DFT results

cubic Mg2Si, +3% uniaxial deformation along [001]; DFT-PBE; volume: 22 Å³/atom [experiment: unstrained Mg2Si (Fm-3m): volume 21.22 Å³/atom (diffraction)]
AuGeSc (space group P6_3mc, hexagonal); DFT-PBEsol; volume: 18 Å³/atom [experiment: volume 18.34 Å³/atom (diffraction)]
H2Li2Pd (space group I4/mmm, tetragonal); DFT-r2SCAN; resistivity from phonons at 300 K (in the basal plane): 7.676 μΩ cm; resistivity from phonons at 300 K (along c): 143.7 μΩ cm; electron-phonon coupling constant λ: 0.159; electrons' mean free path at 300 K: 37.24 nm
gamma-CMo (space group P-6m2, hexagonal), under 2.5 GPa; DFT-PBEsol; theoretical band gap: 0.0 eV [experiment: CMo (NaCl type, Fm-3m) at ambient pressure: band gap 0 eV (a metal, no gap)]
Al3As2P (space group I-4m2, tetragonal); DFT-PBE; volume: 23 Å³/atom
ordered Sc0.5Al0.5N (space group R3m, rhombohedral); DFT-PBE; electron effective mass: 1.77 m_e
AlAs, under 2 GPa; DFT-PBEsol; hole mass (harmonic mean over directions): 0.239 m_e; shear modulus (Hill average): 39.72 GPa; Young's modulus (Hill average): 102.4 GPa; elastic constant C11: 116.0 GPa; elastic constant C12: 63.11 GPa [experiment: AlAs (F-43m) at ambient pressure: shear modulus 42.4 GPa, Young's modulus 116 GPa; AlAs (zinc blende, F-43m) at ambient pressure: C11 119.3 GPa (300 K); AlAs (zincblende, F-43m) at ambient pressure: C12 57.5 GPa]
C2Hf2NZr (space group P-3m1, trigonal); SevenNet-l3i5 (machine-learned potential); bulk modulus: 235 GPa
ordered CdTe0.25Se0.75 (space group P-43m, cubic); DFT-PBE; volume: 31 Å³/atom
YScCu2 (space group Fm-3m); DFT-r2SCAN; density of states within about 0.4 eV of the Fermi level: 0.656 states/eV per atom
RuIr (space group R-3m), on the lattice of RuNi; DFT-PBEsol; density of states within about 0.2 eV of the Fermi level: 0.729 states/eV per atom; mean Fermi velocity: 8.382 10⁵ m/s
Cu (space group Fm-3m), at 6 GPa; DFT-PBEsol; elastic constant C44: 105.2 GPa; Poisson's ratio (Hill average): 0.347; longitudinal speed of sound in a polycrystal: 5.429 km/s; transverse speed of sound in a polycrystal: 2.628 km/s; elastic Debye temperature: 395.7 K [experiment: Cu (Fm-3m) at ambient pressure: C44 75 GPa (single crystal, 300 K), Poisson's ratio 0.35 (298 K), longitudinal speed of sound 4.76 km/s (293 K, ultrasonic); Cu (fcc, Fm-3m) at ambient pressure: transverse speed of sound 2325 m/s, Debye temperature 315 K]